Computed values

Mn6FeCo5 in Immm, no. 71 was studied in r2SCAN, where its shear modulus equals 105 GPa and its Young's modulus equals 261 GPa.
Within r2SCAN, NbFe2B4 in Immm, no. 71 is found to have a shear modulus of 196 GPa and a Young's modulus of 463 GPa.
SnS2 in Fd-3m, no. 227 was studied in r2SCAN, where its shear modulus equals 30 GPa and its Young's modulus equals 73 GPa.
Within r2SCAN, Sc2Co2Ni15 in R-3m, no. 166 is found to have a shear modulus of 89 GPa and a Young's modulus of 229 GPa.
K2NaCrF6 in Fm-3m was studied in r2SCAN+U, where its shear modulus equals 31 GPa and its Young's modulus equals 78 GPa.
Nb13In3 in Amm2 was studied in r2SCAN, where its shear modulus equals 42 GPa and its Young's modulus equals 116 GPa.
Sc7Ni2Te2 in Imm2, no. 44 was studied in r2SCAN, where its shear modulus equals 39 GPa and its Young's modulus equals 101 GPa.
Within r2SCAN+rVV10, NiSbAs in P213, no. 198 is found to have a shear modulus of 58 GPa and a Young's modulus of 150 GPa.
Y2CrSbO7 in Imma, no. 74 was studied in r2SCAN+U, where its shear modulus equals 112 GPa and its Young's modulus equals 281 GPa.
CaAl2P2 in P63/mmc was studied in r2SCAN, where its shear modulus equals 52 GPa and its Young's modulus equals 126 GPa.
Within r2SCAN, marcasite-type NiAs2 is found to have a shear modulus of 66 GPa and a Young's modulus of 169 GPa.
ThTc2Al10 in Cmcm was studied in r2SCAN, where its shear modulus equals 76 GPa and its Young's modulus equals 189 GPa.
BaRhPb in C2/m, no. 12 was studied in r2SCAN+rVV10, where its shear modulus equals 21 GPa and its Young's modulus equals 53 GPa.
CaMnC in P4/nmm, no. 129 was studied in r2SCAN, where its shear modulus equals 44 GPa and its Young's modulus equals 109 GPa.
Within r2SCAN, Ti2NbBi in P42/mmc, no. 131 is found to have a shear modulus of 33 GPa and a Young's modulus of 90 GPa.
Within r2SCAN, PrSi in Pnma, no. 62 is found to have a shear modulus of 54 GPa and a Young's modulus of 132 GPa.
Within r2SCAN, ZnSiF6 in R-3, no. 148 is found to have a shear modulus of 39 GPa and a Young's modulus of 88 GPa.
Within r2SCAN, NaBa3PdO6 in R-3c, no. 167 is found to have a shear modulus of 43 GPa and a Young's modulus of 112 GPa.
CrSCl in Pmmn, no. 59 was studied in r2SCAN+rVV10, where its shear modulus equals 29 GPa and its Young's modulus equals 69 GPa.
Within r2SCAN, Co4Ni7Cu in P-3m1, no. 164 is found to have a shear modulus of 99 GPa and a Young's modulus of 258 GPa.
Pr2Ni3Rh in R-3m, no. 166 was studied in r2SCAN, where its shear modulus equals 36 GPa and its Young's modulus equals 99 GPa.
A15 Nb3Rh was studied in r2SCAN, where its shear modulus equals 94 GPa and its Young's modulus equals 247 GPa.
Within r2SCAN, ZnAlSbTe in Pmc21, no. 26 is found to have a shear modulus of 29 GPa and a Young's modulus of 72 GPa.
Sc5MgIn3 in P63/mcm, no. 193 was studied in r2SCAN, where its shear modulus equals 46 GPa and its Young's modulus equals 113 GPa.
SiS2 in P21/c, no. 14 was studied in r2SCAN+rVV10, where its shear modulus equals 12 GPa and its Young's modulus equals 30 GPa.
HfNi12Zn3 in Im-3m, no. 229 was studied in r2SCAN, where its shear modulus equals 85 GPa and its Young's modulus equals 222 GPa.
Within r2SCAN, Mn3Pt5 in Cmmm is found to have a shear modulus of 90 GPa and a Young's modulus of 235 GPa.
Within r2SCAN, Mn11Pd21 in P4/mmm, no. 123 is found to have a shear modulus of 60 GPa and a Young's modulus of 158 GPa.
In the lab, Mg2SiO4 (Pnma) shows a Young's modulus of 198 GPa (296 K, from the bulk modulus and Poisson's ratio measured by Chung). In the lab, Mg2SiO4 (α (olivine), Pnma) shows a shear modulus of 81 GPa (300 K). Within r2SCAN, Mg2SiO4 in Cmc21, no. 36 is found to have a shear modulus of 103 GPa and a Young's modulus of 261 GPa.
Ti4TaOs in P3m1, no. 156 was studied in r2SCAN, where its shear modulus equals 69 GPa and its Young's modulus equals 181 GPa.
spinel MgSc2Se4 was studied in r2SCAN+rVV10, where its shear modulus equals 23 GPa and its Young's modulus equals 61 GPa.
Within r2SCAN, La4N3H in Cmmm, no. 65 is found to have a shear modulus of 53 GPa and a Young's modulus of 135 GPa.